Calculated properties

cubic BaFeO3 (No. 221) (-1.2% biaxial strain in the (111) plane) was studied in r²SCAN+SOC, where its DOS near E_F (about ±0.2 eV) equals 0.144 states/eV per atom, its largest single-site spin moment (m_max) equals 3.425 μB and its maximum magnitude of the site-projected orbital moment equals 0.016 μB. orthorhombic B2HfMo (No. 38) was studied in LDA, where its DOS near E_F (about ±0.2 eV) equals 0.161 states/eV per atom and its mean carrier speed at the Fermi energy equals 4.208 10⁵ m/s. Within PBEsol, ScZrPd4Ga2 (P-6m2) is found to have a DOS near E_F (about ±0.2 eV) of 0.634 states/eV per atom, a G_Hill of 45.32 GPa, a Young's modulus E in the Hill approximation of 123.5 GPa, an elastic stiffness c11 of 222.1 GPa, an elastic stiffness c12 of 133.4 GPa and an elastic stiffness c13 of 102.5 GPa. Within mTASK, orthorhombic HRhTe2 (No. 31) is found to have a DOS near E_F (about ±0.2 eV) of 0.199 states/eV per atom. trigonal PtS3TeV (No. 156) (on the lattice of SnPtS3Te) was studied in HSE06, where its DOS near E_F (about ±0.2 eV) equals 0.194 states/eV per atom, its spin polarization near E_F equals 56.26 % and its largest single-site spin moment (m_max) equals 1.717 μB. Within AM05, B2 LuZn is found to have a DOS near E_F (about ±0.2 eV) of 0.839 states/eV per atom and a mean carrier speed at the Fermi energy of 4.057 10⁵ m/s. Within r2SCAN, monoclinic AgAu2CuIn2 (No. 5) is found to have a DOS near E_F (about ±0.2 eV) of 0.246 states/eV per atom. Within mTASK, trigonal Ge4PbSn (No. 156) is found to have a DOS near E_F (about ±0.2 eV) of 0.051 states/eV per atom. BaPdGa (P-6m2) was studied in r2SCAN, where its DOS near E_F (about ±0.2 eV) equals 0.818 states/eV per atom, its mean carrier speed at the Fermi energy equals 4.167 10⁵ m/s, its direction-averaged Drude plasma frequency equals 4.455 eV, its free-carrier plasma energy in the ab plane equals 4.898 eV, its bare c-axis plasma frequency ω_p,c equals 3.401 eV and its direction-averaged ρλ equals 15.25 10⁻¹⁶ Ω m². Within HSE12s, orthorhombic ordered LaIn0.5Ga1.5Al2 (No. 38) (+0.8% uniaxial strain along [001]) is found to have a DOS near E_F (about ±0.2 eV) of 0.448 states/eV per atom, an elastic strain energy of 0.340 meV per atom and an applied uniaxial stress (σ > 0 for tension) of 0.586 GPa. tetragonal MgScZr (No. 107) was studied in PBEsol, where its DOS near E_F (about ±0.2 eV) equals 0.795 states/eV per atom, its mean carrier speed at the Fermi energy equals 2.789 10⁵ m/s, its G_Hill equals 33.51 GPa, its Young's modulus E in the Hill approximation equals 84.94 GPa, its elastic stiffness c11 equals 108.2 GPa and its elastic stiffness c12 equals 31.09 GPa. D03 Fe3Ga was studied in r2SCAN, where its DOS near E_F (about ±0.2 eV) equals 0.960 states/eV per atom, its mean carrier speed at the Fermi energy equals 2.465 10⁵ m/s, its spin polarization near E_F equals -10.96 % and its largest single-site spin moment (m_max) equals 2.676 μB. Experimentally, Fe3Ga (Fm-3m) has an ordered moment of 1.7 μB (for Fe). LaMg2Ag4 (I4/mmm) was studied in PBEsol (remark: doubtful), where its DOS near E_F (about ±0.2 eV) equals 0.545 states/eV per atom. Within PBEsol, infinite-layer CaCuO2 (-1.5% uniaxial strain along [110]) is found to have a DOS near E_F (about ±0.2 eV) of 0.172 states/eV per atom, a mean carrier speed at the Fermi energy of 6.781 10⁵ m/s, an elastic strain energy of 2.563 meV per atom and an applied uniaxial stress (σ > 0 for tension) of -4.812 GPa. cubic GaSc2Zn (No. 225) was studied in SOGGA, where its DOS near E_F (about ±0.2 eV) equals 0.657 states/eV per atom and its mean carrier speed at the Fermi energy equals 3.082 10⁵ m/s. tetragonal GaIr2Sc3 (No. 123) was studied in PBEsol (remark: doubtful), where its DOS near E_F (about ±0.2 eV) equals 0.371 states/eV per atom. Within HSE06, hexagonal LaMgSn (No. 194) is found to have a DOS near E_F (about ±0.2 eV) of 0.508 states/eV per atom. tetragonal LuP2Ti2Zr (No. 107) (-1.5% biaxial strain in the (001) plane) was studied in HSE06, where its DOS near E_F (about ±0.2 eV) equals 0.436 states/eV per atom, its elastic strain energy equals 7.424 meV per atom and its average in-plane normal stress (+ tensile, − compressive) equals -4.889 GPa. Within TPSS, WCu2 (I4/mmm) (on the lattice of TaCu2) is found to have a DOS near E_F (about ±0.2 eV) of 0.576 states/eV per atom and a mean carrier speed at the Fermi energy of 5.229 10⁵ m/s. Within PBEsol, Ca2Au2PBi (P3m1) (at 4 GPa) is found to have a DOS near E_F (about ±0.2 eV) of 0.099 states/eV per atom. Within PBEsol, rhombohedral CuGePS (No. 160) (+3.38% shear strain between [1-100] and [11-20]) is found to have a DOS near E_F (about ±0.2 eV) of 0.094 states/eV per atom, an elastic strain energy of 2.378 meV per atom and a shearing stress of 1.254 GPa. Within HISS+SOC, L13 CuPt3 is found to have a DOS near E_F (about ±0.2 eV) of 0.537 states/eV per atom and a mean carrier speed at the Fermi energy of 6.209 10⁵ m/s. Within r2SCAN, orthorhombic C3Hf2NNb2 (No. 47) is found to have a DOS near E_F (about ±0.2 eV) of 0.224 states/eV per atom. tetragonal CoTi2 (No. 139) (at 8 GPa) was studied in optB88-vdW, where its DOS near E_F (about ±0.2 eV) equals 0.872 states/eV per atom, its mean carrier speed at the Fermi energy equals 2.702 10⁵ m/s and its largest single-site spin moment (m_max) equals 0.029 μB.